DFT-r2SCAN run on Fe5Pt4Ni4 (#87), at 4 GPa finished: total magnetic moment per atom = 1.49 μB per atom
MS-PBEl run on FeZr2Ga2 (#127) finished: total magnetic moment per atom = 0.29 μB per atom
DFT-r2SCAN run on PuB12 (plutonium dodecaboride) (#225) finished: total magnetic moment per atom = 0.34 μB per atom
DFT-PBEsol run on NiRh7Pd2 (C2), +1.6% biaxial strain in the (001) plane finished: total magnetic moment per atom = 0.09 μB per atom
DFT-r2SCAN run on β-manganese pyrovanadate, -1.6% (001) biaxial strain finished: total magnetic moment per atom = 0.91 μB per atom
N12 run on Zr3VO (Cmcm), spins alternating (001) planes finished: total magnetic moment per atom = 0.00 μB per atom
LDA+U run on Pu2SOCl2 (#115) finished: total magnetic moment per atom = 1.67 μB per atom
PBEsol+SOC run on PdNi2Al (#123) finished: total magnetic moment per atom = 0.16 μB per atom
PBE0 run on MgNbFeAl (#216), at the lattice parameters of MgNbRuAl finished: total magnetic moment per atom = 0.00 μB per atom
DFT (LDA) run on L10 NiFe (P4/mmm), +2.25% shear strain between [001] and [110] finished: total magnetic moment per atom = 1.51 μB per atom [expt.: unstrained NiFe (alloy, Fm-3m): saturation moment per atom 1.64 μB (magnetic induction)]
optB88-vdW run on Y4FeRuCo2 (#6), +1.5% (010) biaxial strain finished: total magnetic moment per atom = 0.24 μB per atom
DFT-r2SCAN run on Cr5Al2CN2 (#166) (remark: not the ground state) finished: total magnetic moment per atom = 0.89 μB per atom
DFT-PBEsol run on orthorhombic lutetium nickelate, [010], [100] shear strain component = +4.5% finished: total magnetic moment per atom = 0.17 μB per atom
DFT-PBEsol run on MnFe2CoNi (#42) finished: total magnetic moment per atom = 1.47 μB per atom
DFT-PBEsol run on MnPd2Au (#225) finished: total magnetic moment per atom = 1.14 μB per atom
DFT-r2SCAN run on Sr4Cr3O10 (I4/mmm), -1.6% biaxial strain in the (001) plane (remark: not the ground state) finished: total magnetic moment per atom = 0.35 μB per atom
DFT-r2SCAN run on tetragonal SRO (#140), +2.4% (100) biaxial strain finished: total magnetic moment per atom = 0.41 μB per atom [expt.: unstrained SrRuO3 (orthorhombic perovskite, Pnma): saturation moment per atom 0.32 μB (single crystal, magnetization)]
vdW-DF-cx run on Ti2Si2O7 (#12), at the lattice parameters of Sc2Si2O7 finished: total magnetic moment per atom = 0.18 μB per atom
DFT-PBEsol run on MgCr5S8 (#216) finished: total magnetic moment per atom = 1.14 μB per atom
DFT-r2SCAN run on Sc2MnCuGa4 (#38) finished: total magnetic moment per atom = 0.36 μB per atom
DFT-PBEsol run on GdCN2F (#63) finished: total magnetic moment per atom = 1.40 μB per atom
LDA (VWN) run on L10 NiPt, [001], [100] shear strain component = +1.5% finished: total magnetic moment per atom = 0.44 μB per atom [expt.: unstrained Ni0.5Pt0.5 (alloy, Fm-3m): saturation moment per atom 0.22 μB (average moment per atom)]
DFT-HSE06 run on VW3O8 (#71), under uniaxial strain of -3.6% in the [001] direction finished: total magnetic moment per atom = 0.08 μB per atom
DFT-PBEsol run on MnFeNi2 (#47) (remark: not the ground state) finished: total magnetic moment per atom = 1.20 μB per atom